At the HSE06 hybrid DFT level, tetragonal CoAg3Zn4 [P4/mmm, no. 123] (remark: doubtful: it includes the strain energy of another functional's geometry) shows a formation energy of 0.0 eV/atom.
At the PET-MAD-S 1.6 (machine-learned potential) level, orthorhombic NaLi3Po4Se4S4 [C222, no. 21] shows a formation energy of -0.6 eV/atom.
According to r2SCAN meta-GGA, rhombohedral Au2Cu3InSn6 [R-3, no. 148] has a formation energy of 0.0 eV/atom.
At the SevenNet-l3i5+D3(BJ) (machine-learned potential) level, ScGa2AlO6 [C2/c] shows a formation energy of -2.6 eV/atom.
According to vdW-DF-cx, monoclinic SrPbCuO3 [C2/c, no. 15] (remark: doubtful: it includes the strain energy of another functional's geometry) has a formation energy of -1.8 eV/atom.
According to HSE06 hybrid DFT, K4Ba4Hg4BiSb3 [P-43m] has a formation energy of -0.7 eV/atom.
At the r2SCAN+rVV10 level, TiCo [Pnma] shows a formation energy of -0.2 eV/atom. As measured, TiCo (Pm-3m) has a formation enthalpy of -82.6 kJ/mol (298 K, direct synthesis calorimetry).
At the PET-OMAD-S (machine-learned potential) level, monoclinic CdHg2Se3 [Cc, no. 9] shows a formation energy of -0.3 eV/atom.
According to r2SCAN meta-GGA, monoclinic CuAg3Hf2P4 [Cm, no. 8] has a formation energy of -0.5 eV/atom.
According to DFT-LDA, tetragonal Ba2HfO4 [I4/mmm, no. 139] (remark: doubtful: it includes the strain energy of another functional's geometry) has a formation energy of -3.6 eV/atom.
At the DFT (PBEsol) level, tetragonal Pd2SeS [P42, no. 77] shows a formation energy of -0.4 eV/atom.
According to DFT (PBEsol), monoclinic Ca2Zn2AsPH2 [Cm, no. 8] has a formation energy of -0.7 eV/atom.
According to r2SCAN meta-GGA, tetragonal MgAg2SiS4 [I-42m, no. 121] has a formation energy of -0.8 eV/atom.
At the r2SCAN+D3(BJ)-ATM level, tetragonal Pd7AlGe2 [I4/mmm, no. 139] shows a formation energy of -0.6 eV/atom.
According to DFT (PBEsol), ScIn3Bi2O4 [Amm2] has a formation energy of -1.3 eV/atom.
At the PET-OMat-S (machine-learned potential) level, hexagonal Ti2VS3 [P6322, no. 182] shows a formation energy of -1.3 eV/atom.
According to DFT (PBEsol), triclinic La4SiP2Se [P-1, no. 2] has a formation energy of -1.4 eV/atom.
According to SOGGA, orthorhombic Hf3Cr2FeAu3Si6 [F222, no. 22] (remark: doubtful: it includes the strain energy of another functional's geometry) has a formation energy of -0.3 eV/atom.
At the r2SCAN meta-GGA level, orthorhombic CaEuFe4Si4 [Cmmm, no. 65] (remark: doubtful: it relaxed to a cell whose proportions differ from the given one's by over 8%) shows a formation energy of -0.4 eV/atom.
At the DFT (PBEsol) level, orthorhombic Hf3MnN [Cmcm, no. 63] shows a formation energy of -0.8 eV/atom.
At the DFT (PBEsol) level, Au6CuAl2 [Fmmm] shows a formation energy of -0.3 eV/atom.
According to DFT-LDA, tetragonal BaSrCa2Te8 [P422, no. 89] (remark: doubtful: it includes the strain energy of another functional's geometry) has a formation energy of -1.2 eV/atom.
At the r2SCAN+SOC level, IrPtGe2 [P21/m] (remark: doubtful: it includes the strain energy of another functional's geometry) shows a formation energy of -0.4 eV/atom.
At the BEEF-vdW level, Pd3Rh4PtAg4 [Cm] shows a formation energy of 0.1 eV/atom.
At the revTPSS level, hexagonal Y3Au2Al3 [P-62m, no. 189] shows a formation energy of -0.6 eV/atom.
At the DFT-LDA level, Au3CuIn [P21/c] (remark: doubtful: it includes the strain energy of another functional's geometry) shows a formation energy of -0.1 eV/atom.
According to r2SCAN meta-GGA, monoclinic AgInSn [P2/m, no. 10] has a formation energy of 0.1 eV/atom.
At the HSE06 hybrid DFT level, cubic Po3Se [Im-3m, no. 229] shows a formation energy of 0.1 eV/atom.
At the MS1 level, monoclinic MgCd3S3Se [Cm, no. 8] (remark: doubtful: it includes the strain energy of another functional's geometry) shows a formation energy of -0.8 eV/atom.
According to r2SCAN meta-GGA, tetragonal MoFe3Ir12 [P4/mmm, no. 123] (remark: not the ground state; doubtful: it includes the strain energy of another functional's geometry) has a formation energy of -0.1 eV/atom.
According to SevenNet-l3i5+D3(BJ) (machine-learned potential), a two-dimensional crystal of In3GaTeSe3 has a formation energy of -0.4 eV/atom.
According to HSE06 hybrid DFT, Cd4ZnSe5 [I-4] has a formation energy of -0.8 eV/atom.